DFT results

We ran r2SCAN on Zr10Ga6C [P-31m] and found that its L* value is 74, its CIELAB red-green coordinate a* is 3, its CIE b* is 3 and its CIELAB chroma C* is 5. When TiTaF [Cm] is calculated with r2SCAN+rVV10, the Bader volume averaged over Ti sites is 11.1 Å^3, the Bader volume averaged over Ta sites is 19.9 Å^3 and the Bader volume averaged over F sites is 12.9 Å^3. We ran r2SCAN+rVV10 on hexagonal La₅Bi₃ [P6₃/mcm, hexagonal] and found that its ⟨q_Bader⟩(La) is 1.05 e and its ⟨q_Bader⟩(Bi) is -1.69 e. We ran r2SCAN on K3AgF7 [Cm] and found that its K 3p electron count per atom (filled states) is 6.0, its normalized first moment of the occupied K 3p projected density of states about the VBM is -10.36 eV, its Ag 4d electron count per atom (filled states) is 8.6, its normalized first moment of the occupied Ag 4d projected density of states about the VBM is -4.97 eV, its F 2p electron count per atom (filled states) is 5.6 and its normalized first moment of the occupied F 2p projected density of states about the VBM is -2.20 eV. We ran r2SCAN on monoclinic CaZn₂IrO₆ [C2/c, monoclinic] and found that its electron effective mass at 23° from the c axis is 2.3 m₀, its m_e* along b is 3.9 m₀ and its conduction-band effective mass at 2° from [101] is 4.9 m₀. We ran r2SCAN on KBe2(BO3)F2 [R-3c] and found that its cell volume per atom is 11.6 A^3/atom. As measured, KBe2(BO3)F2 (R-3c) has a volume of 11.75 Å³/atom (291 K, diffraction). When tetragonal YNiAuSi₂ [I4̄m2, tetragonal] is calculated with r2SCAN, the mean interband ε″ (800–2500 nm) is 22. We ran r2SCAN on ScHfFe4 [F-43m] and found that its wavelength of the reflectance dip is 740 nm and its reflectance at the dip is 56 %.